Computed values

According to r²SCAN+U, Sr2Cu3O5 (Cmmm, No. 65) has an atomic volume of 13 Å³/atom.

In experiments on LiGe2VO6 (P21/c), the volume is 11.04 Å³/atom (diffraction). According to r2SCAN meta-GGA, LiGe2VO6 (P21/c, No. 14) has an atomic volume of 11 Å³/atom.

At the HSEsol level, Ge3Sb4O12 (I-43d) shows an atomic volume of 15 Å³/atom.

According to r²SCAN+rVV10, Ni2MnTe3 (P63/mmc, No. 194) has an atomic volume of 20 Å³/atom.

At the r2SCAN meta-GGA level, La3IrSn (Pnma, No. 62) shows an atomic volume of 31 Å³/atom.

Measurements on Sr3GeO (Pnma) find a volume of 25.73 Å³/atom (diffraction). At the HSEsol level, Sr3GeO (Pnma, No. 62) shows an atomic volume of 25 Å³/atom.

At the r²SCANh level, Ba2ZnTeO6 (Fm-3m, No. 225) shows an atomic volume of 13 Å³/atom.

According to r2SCAN meta-GGA, Y4GeS3 (Cmmm, No. 65) has an atomic volume of 22 Å³/atom.